Simulation summary

- KMnSb [P4/nmm]: r²SCAN+rVV10 enthalpy of formation -0.54 eV/atom
- FeOsO4 [P21/c], start: r²SCAN: DFT (r²SCAN) r2SCAN mean-field band gap underlying one-shot GW 0.20 eV
- SmScGe [I4/mmm]: DFT (PBE) (remark: 4f moments left out) highest magnetic moment on any atom 0.18 μ_B, magnetization 0.12 T, absolute spin polarisation at the Fermi level 21 %, energy change from FM to the most stable non-FM ordering 7 meV per magnetic atom; vs measured: saturation moment per atom 0.06667 μB (approximate)
- MnNiGe [F-43m], transition: Curie: PBE force theorem paramagnetic Curie temperature θ_p (force theorem) 939 K, force-theorem magnon bandwidth 208 meV, spin-wave stiffness D from the magnetic force theorem 455 meV Å²
- LiV2H4 [C2/m], ISPIN = 1: r2SCAN meta-GGA mass density 3.68 g cm⁻³, cohesive energy 3.08 eV/atom, DOS at the Fermi level 0.42 per eV per atom
- M'-type GdTaO4: DFT (PBE) modulus of rigidity 64.3 GPa, Young's modulus E 167 GPa
- SO2 [Aea2]: rev-vdW-DF2 net spin moment 0.00 Bohr magnetons per atom
- ZnGaSbTe [P3m1], start: r²SCAN: G0W0 from r²SCAN lowest direct E_g^QP (G0W0 from r2SCAN) 0.91 eV, r2SCAN-based G0W0 direct–fundamental gap difference 0.00 eV
- CuZnTi2O6 [Pc]: r²SCAN+U mean atomic volume 10.2 Å^3/atom
- Cs2(ClO4)2·H2O [P1]: r²SCAN+rVV10 calculated bandgap 6.35 eV
- La2Co3I [P-3m1]: r2SCAN meta-GGA (remark: the magnetic order is undecided) highest magnetic moment on any atom 2.00 μ_B, magnetization 0.00 T, absolute spin polarisation at the Fermi level 0.0 %, energy change from FM to the most stable non-FM ordering -1 meV per magnetic atom
- Cu2NiAlO4 [P2/m]: r²SCAN+U K_0 168 GPa
- LiBC4N4 [P-43m]: DFT (PBE) enthalpy of formation -0.01 eV/atom
- Ba5PdZn4 [P-1]: r2SCAN meta-GGA mass density 5.09 g cm⁻³, cohesive energy 2.28 eV/atom, DOS at the Fermi level 0.801 per eV per atom
- Fe4Co3Si [Im-3m]: r2SCAN meta-GGA mass density 7.82 g cm⁻³, formation energy ΔE_cp relative to the most competing phases 133 meV per atom, cohesive energy 4.84 eV/atom, DOS at the Fermi level 0.70 per eV per atom
- CaCuPt2O6 [Cmmm]: r2SCAN meta-GGA mass density 8.48 g cm⁻³, formation energy ΔE_cp relative to the most competing phases -7 meV per atom, cohesive energy 4.69 eV/atom